Calculated properties

crystal; symmetry; system; method; remark; result; expt.
Pb3C2Ge; P3m1; at 1 GPa; LDA; -; volume 21.1 Å³ per atom; -
MgZnO2; I-42d, No. 122; -1% biaxial strain in the (100) plane; PBE; -; calculated band gap 2.04 eV; MgZnO2 (alloy, P63mc): band gap = 4.5 eV (film)
HfC; R3m; -; PBEsol; -; calculated smallest direct gap 0.667 eV; -
manganese telluride; I-4m2, No. 119; at 3 GPa; r2SCAN; -; magnetic moment 0.00 μB per atom; -
zirconium silicate; P2, No. 3; -; rigid-ion Morse (force field); -; volume 19.8 Å³ per atom; ZrSiO4 (I41/amd): volume = 10.90 Å³/atom (diffraction)
orthorhombic perovskite barium titanate; -; -; PBEsol; -; "mean electronic relative permittivity 5.615; long-wavelength refractive index (mean over directions) 2.369"; "refractive index = 2.395 (orthorhombic, at 589 nm, least principal value); BaTiO3 (tetragonal perovskite, P4mm): electronic permittivity = 5.3 (single crystal, ellipsometry)"
InCr3O4Cl4; -; ultrathin sheet, -0.75% biaxial strain in its plane; PBE; -; magnetic moment 0.75 μB per atom; -
InAl3P4; P3m1, No. 156; +3% biaxial strain in the (11-20) plane; PBE; -; "hole mass (harmonic mean over directions) 0.333 m_e; energy relative to the unstrained cell 18.68 meV/atom; mean in-plane stress, positive in tension 4.453 GPa"; -
MnRhNiSn; F-43m, No. 216; +3% biaxial strain in the (111) plane; rSCAN; -; "density of states within about 0.2 eV of the Fermi level 0.713 states/eV per atom; mean Fermi velocity 4.193 10⁵ m/s; spin polarisation near the Fermi level -45.23 %; largest spin moment on one atom 3.970 μB"; -
CaBaS2; R-3m, No. 166; -; SevenNet-0 (machine-learned potential); -; volume 28.2 Å³ per atom; -
NiAs-type cobalt monoantimonide; P6_3/mmc, No. 194; -; LAK; -; "density of states within about 0.2 eV of the Fermi level 0.606 states/eV per atom; mean Fermi velocity 5.388 10⁵ m/s"; -
alpha-bismuth ferrite; -; +1% uniaxial strain along [0001]; r2SCAN; not the ground state; mean transverse strain -0.150 %; -
NiAu3Pb2; Pmna, No. 53; -; PBE; -; "lattice constant a 5.875 Å; lattice constant b 5.541 Å; lattice constant c 7.593 Å"; -
Sr2ZrRuO6; P4/mmm, No. 123; -; r2SCAN; doubtful: it includes the strain energy of another functional's geometry; formation energy -2.83 eV per atom; -
Sr2HfGeO6; Fm-3m, No. 225; -; LDA; doubtful; electron effective mass 0.44 electron masses; -
chromium nitride; I4/mmm, No. 139; +1% uniaxial strain along [001]; PBEsol; -; mean transverse strain -0.128 %; -
MoSeTe; P-6m2, No. 187; +3.6% shear strain between [11-20] and [1-100]; HSE06@PBE; -; calculated band gap 0.89 eV; -
Cs2AgScCl6; P4/mmm, No. 123; +1.5% biaxial strain in the (001) plane; PBEsol; -; strain normal to the (001) plane -1.157 %; -
lithium indium oxide; P-6m2, No. 187; -; MACE-MPA-0 (machine-learned potential); -; volume 12.8 Å³ per atom; -
Si2CO6; C2, No. 5; -; PBE; -; bulk modulus 81 GPa; -
In3GaAs4; P-43m; +0.8% uniaxial strain along [111]; PBE+D3; -; "energy relative to the unstrained cell 0.358 meV/atom; uniaxial stress, positive in tension 0.687 GPa"; -
AuAgHg2; Fm-3m, No. 225; on the lattice of AuAgGa2; PBE; doubtful; mean Fermi velocity 12.54 10⁵ m/s; -
Ni4GeSi3; Amm2, No. 38; -; LDA; -; density of states within about 0.2 eV of the Fermi level 0.276 states/eV per atom; -
SnSiO4; P2, No. 3; -; PBEsol; -; calculated smallest direct gap 2.671 eV; -
beta-tin-type indium antimonide; -; -0.8% biaxial strain in the (001) plane; PBEsol; -; volume 26.3 Å³ per atom; unstrained InSb (F-43m): volume = 34.12 Å³/atom (diffraction)
TiSiO4; P-421m; -; r2SCAN+D3(BJ)-ATM; without LO-TO splitting; highest zone-center phonon 887 cm⁻¹; -
CdAl3; P-6m2, No. 187; -; LDA; -; lowest optical phonon at the zone centre (negative if imaginary) 58.48 cm⁻¹; -
AuIn3; C2/m, No. 12; -1.5% biaxial strain in the (001) plane; PW91; -; "density of states within about 0.2 eV of the Fermi level 0.428 states/eV per atom; mean in-plane stress, positive in tension -0.646 GPa"; -
zinc metavanadate; C2, No. 5; at 15 GPa; PBEsol; -; "density 4.975 g/cm³; mean distance to the nearest neighbour 1.725 Å; shortest distance from Zn to its first shell of neighbours 1.890 Å; longest distance from Zn to its first shell of neighbours 2.147 Å; change in volume -26.16 %"; ZnV2O6 (C2) at ambient pressure: density = 4350 kg/m³
ZrWMo2N4; P2/m, No. 10; +3% uniaxial strain along [010]; LAK; -; density of states within about 0.2 eV of the Fermi level 0.446 states/eV per atom; -
BaSnO2S; P4/mmm, No. 123; at 10 GPa; LDA; -; volume 16.1 Å³ per atom; -
cerium hexaboride; Pm-3m, No. 221; +0.5% uniaxial strain along [111]; PBEsol+D3(BJ); -; "largest spin moment on one atom 0.525 μB; energy relative to the unstrained cell 0.138 meV/atom; uniaxial stress, positive in tension 0.967 GPa"; unstrained CeB6 (CaB6 type, Pm-3m): ordered moment = 0.7 μB (for Ce, 1.3 K)